Computed values

crystal, symmetry, case, theory, volume [Å³/atom], experiment
L11 PtCu, R-3m, at 6 GPa, DFT-r2SCAN, 13.3, -
cubic CsRb₃F₄, Pm-3m, -, DFT-PBEsol, 23.3, -
rutile-type SiO₂, -, under uniaxial strain of +1% in the [110] direction, BKS (force field), 7.7, unstrained SiO2 (P42/mnm): volume = 7.75 Å³/atom (diffraction)
Ti₂CS MAX phase, -, -, DFT-r2SCAN, 12.5, volume = 12.49 Å³/atom (diffraction)
rhombohedral Sb, R-3m, -, DFT-PBEsol, 29.9, volume = 30.20 Å³/atom (diffraction)
GeSi5, I-4m2, -, PET-OMAD-S (machine-learned potential), 20.4, -
trigonal TaNbC, P3m1, -, DFT-PBEsol, 13.7, -
tetragonal Nb₂W₂CN, P4mm, -, RPBE, 13.0, -
Heusler LiPd2Ge, Fm-3m, -3% uniaxial strain along [001], DFT-PBE, 14.1, -
cubic LaZn, Pm-3m, -, DFT-PBE, 27.2, volume = 26.37 Å³/atom (diffraction)
rock-salt CsH, -, -, DFT (LDA), 28.1, volume = 32.40 Å³/atom (diffraction)
TlBiTe2, R-3m, -, PET-OMAD-S (machine-learned potential), 33.6, -
zinc-blende AlP, -, external pressure of 6 GPa, optB86b-vdW, 19.4, -
cubic Li₄Mg₃ZnAs₄, P-43m, -, PET-OMAD-S (machine-learned potential), 18.8, -
Ta2NbN3, P-62m, -, DFT-r2SCAN, 11.4, -
tetragonal GeSiC₂, P-4m2, -, PET-OMAD-S (machine-learned potential), 11.1, -
zinc-blende AlSb, -, -, DFT (LDA), 28.8, volume = 28.86 Å³/atom (diffraction)
CaAuSb, P63/mmc, -, PET-OMAD-S (machine-learned potential), 24.7, volume = 23.85 Å³/atom (diffraction)
hcp Y, -, -, MACE-MPA-0 (machine-learned potential), 32.4, volume = 33.01 Å³/atom (diffraction)
antiperovskite Sr₃PbO, -, -, PBEsol+D3(BJ), 25.8, volume = 27.32 Å³/atom (diffraction)
β-LiAl, Fd-3m, under uniaxial strain of -1.5% in the [111] direction, DFT-PBEsol, 15.6, -
L10 PtZn, -, -, DFT-PBEsol, 14.0, volume = 14.40 Å³/atom (diffraction)
TiTaAl2, I4/mmm, -, PET-OMat-S (machine-learned potential), 16.4, -
Cu2RhPt, I4/mmm, -, DFT-PBE, 13.6, -